Simulation summary

| crystal | space group | system | experiment | functional | remark | result |
|---|---|---|---|---|---|---|
| Al1 As3 Ga6 P4 | Imm2, #44 | tin substituting for phosphorus (Sn_P) (site 2 of 4), 1 out of 8 | - | DFT (PBEsol) | doubtful | substitution energy 1.74 eV |
| CuInSn | - | (101) film, about 11 Å thick ({111} on the underlying cubic axes), with Au for the outermost In | - | DFT (PBEsol) | - | average nearest-neighbor distance ⟨d_NN⟩ 2.664 Å; vertical height h between the lowest and highest atoms 9.221 Å; shortest interatomic distance between a substituted site and the remainder of the film 2.613 Å |
| gallium orthoniobate | C2/m, #12 | zinc substituting for gallium (Zn_Ga), 25% Zn doping | - | HSE06 hybrid DFT | - | calculated max. energy gap near E_F 3.472 eV; calculated HOMO-LUMO gap 1.574 eV; total magnetic moment per cell 1 μ_B; highest spin moment of any atom 0.738 μ_B |
| Co1 Ga2 Mn1 | I4/mmm, #139 | - | - | DFT (PBEsol) | - | cell length a 3.856 Å; unit-cell parameter c 6.579 Å |
| Au1 Bi1 | Fm-3m, #225 | (110)-oriented surface, t_film = 6.2 Å | - | v2-sregTM | doubtful: the k-mesh, or the interpolation on it, may be too coarse | E_vac − E_F 4.35 eV |
| Ag4 Ir1 Pt11 | P4/mmm, #123 | middle one of the dopant pairs | - | r2SCAN+SOC | doubtful: it includes the strain energy of another functional's geometry | pairwise interaction energy ΔE_int (positive = repulsive) 0.045 eV |
| La3Pt4Ge4 | Immm | neutral La interstitial, 33-atom cell, from the pure elements | - | HSE06 hybrid DFT | doubtful: it includes the strain energy of another functional's geometry | ΔE_f 2.78 eV |
| VSe | Cmcm | W substituting for V, 1 in 16 | - | DFT (PBEsol) | - | substitution energy 2.40 eV |
| Cu1 Hf1 Si4 Zr1 | Cmcm, #63 | (001)-oriented surface, t_film = 7.3 Å | - | r2SCAN meta-GGA | - | density of states within about 0.2 eV of the Fermi energy 0.389 states/eV per atom |
| Li3Ca2Sc3 | Amm2 | - | - | DFT (PBEsol) | - | ρ_calc 1.938 g cm⁻³; average nearest-neighbor distance ⟨d_NN⟩ 3.064 Å; cell length a 5.157 Å; b-axis lattice constant 10.38 Å; unit-cell parameter c 7.549 Å; mean interatomic distance between calcium and its 8 nearest neighbouring atoms 3.234 Å |
| Mo2RuSe4 | P-1 | - | - | HSE06 hybrid DFT | - | cell length a 6.673 Å; b-axis lattice constant 6.679 Å; unit-cell parameter c 6.796 Å |
| barium tungsten oxide | P2_1/m, #11 | (001)-oriented surface, t_film = 7.3 Å | - | SOGGA | doubtful: it includes the strain energy of another functional's geometry | surface formation energy 0.38 J m⁻² |
| Ca1 F6 Mn1 | Fm-3m, #225 | (001)-oriented surface, t_film = 12.1 Å | - | PBEsol+U | - | ionisation energy 8.48 eV |
| chalcopyrite zinc germanium diarsenide | - | - | volume = 22.40 Å³/atom (diffraction) | PBEsol+D3 | - | average volume per atom 21.9 Å³/atom |
| Cu1 Si1 Zr1 | Pnma, #62 | manganese substituting for copper (Mn_Cu), 1 out of 8 | - | DFT (PBEsol) | - | density of states within about 0.4 eV of the Fermi energy 0.510 states/eV per atom |
| Ba1 Bi2 O6 | P-31m, #162 | (11-20)-oriented surface, t_film = 5.6 Å | - | DFT (PBEsol) | - | surface formation energy 0.82 J m⁻² |
| Mg1 Rh1 Ru1 Si1 | F-43m, #216 | (110)-oriented surface, t_film = 6.3 Å | - | DFT (PBEsol) | doubtful | density of states within about 0.2 eV of the Fermi energy 0.728 states/eV per atom |
| Y3Cu3PdGa4 | Imm2 | - | - | DFT (PBEsol) | - | average volume per atom 17.7 Å³/atom |
| As1 Sb1 Te3 | C2/m, #12 | two-dimensional crystal, 2L | - | r2SCAN+D3(BJ) | - | ionisation energy 4.78 eV |
| AcMnOTe2 | C2/m | neutral Ac interstitial, 30-atom cell, from the pure elements | - | r2SCAN meta-GGA | not the ground state | ΔE_f 0.01 eV |
| Mo1 O8 V1 W2 | Cmm2, #35 | (010)-oriented surface, t_film = 10.2 Å | - | r2SCAN meta-GGA | - | surface formation energy 1.38 J m⁻² |
| Sr2Zn3O5 | - | (010) film, about 8 Å thick (on the ordered crystal's own axes) | - | r2SCAN meta-GGA | - | electron affinity 2.55 eV |
| Cu4 Er1 Pd1 | F-43m, #216 | nickel substituting for palladium (Ni_Pd), 1 out of 4 | - | r2SCAN meta-GGA | - | density of states within about 0.4 eV of the Fermi energy 0.669 states/eV per atom; spin polarization near the Fermi level -26.38 %; total magnetic moment per cell 12.46 μ_B; highest spin moment of any atom 2.938 μ_B |
| La3MnGaSe7 | P63 | neutral Ga-on-La antisite, 24-atom cell | - | r2SCAN meta-GGA | not the ground state | total magnetic moment per cell 8 μ_B; highest spin moment of any atom 4.010 μ_B |
| Co2 Ni4 Pd1 | R3m, #160 | (11-20)-oriented surface, t_film = 5.0 Å | - | EAM (force field) | - | surface formation energy 1.96 J m⁻² |
| ordered Hf0.2Ti0.8Te2 | P-3m1, #164 | neutral tellurium-site vacancy (V_Te) (site 5 of 5), 45-site supercell, all Δμ = 0 relative to the elemental phases | - | MACE-MPA-0 (machine-learned potential) | doubtful: it includes the strain energy of another functional's geometry | ΔE_f 1.82 eV |
| Al2 Au1 Ti1 | P4/mmm, #123 | neutral aluminum-site vacancy (V_Al), 32 atoms per supercell | - | v2-sregTM | - | density of states within about 0.4 eV of the Fermi energy 0.538 states/eV per atom |
| Cl1 Na1 O2 | C2/c, #15 | (010)-oriented surface, t_film = 12.9 Å | - | HISS | doubtful: it includes the strain energy of another functional's geometry | surface formation energy 0.18 J m⁻² |
| ordered Sb2Se0.5Te2.5 | Imm2, #44 | (100)-oriented surface, t_film = 6.5 Å | - | r2SCAN+D4 | doubtful: it includes the strain energy of another functional's geometry | surface formation energy 0.29 J m⁻² |
| Cl5 Rb1 Sn2 | Fmmm, #69 | - | - | r2SCAN meta-GGA | - | cell length a 11.44 Å; b-axis lattice constant 11.44 Å; unit-cell parameter c 14.37 Å |
| Cd2 Hg1 Se5 Zn2 | R3m, #160 | (11-20)-oriented surface, t_film = 4.2 Å | - | HISS | - | calculated E_gap 3.03 eV |
| Er1 Os2 Si2 | I4/mmm, #139 | - | volume = 16.31 Å³/atom (diffraction) | SevenNet-0 (machine-learned potential) | - | average volume per atom 16.7 Å³/atom |